Simulation summary

We ran r2SCAN+rVV10 on the (0001) surface of IrSiTe3 in R-3 and found that its surface energy γ is 0.16 J/m2.
When O12Y4Zr3 in P-1, no. 2 is calculated with DD-r2SCANH with spin-orbit coupling, the DD-r2SCANH minimum direct gap minus fundamental gap is 0.14 eV.
When B1 lead(II) sulfide is calculated with r2SCAN+rVV10, the mean atomic volume is 26.3 Å³ per atom. In the lab, it shows a volume of 26.15 Å³/atom (diffraction).
We ran DFT-r2SCAN on a B2CsO6P(010) slab in Pna2_1, no. 33 and found that its IP is 6.06 eV.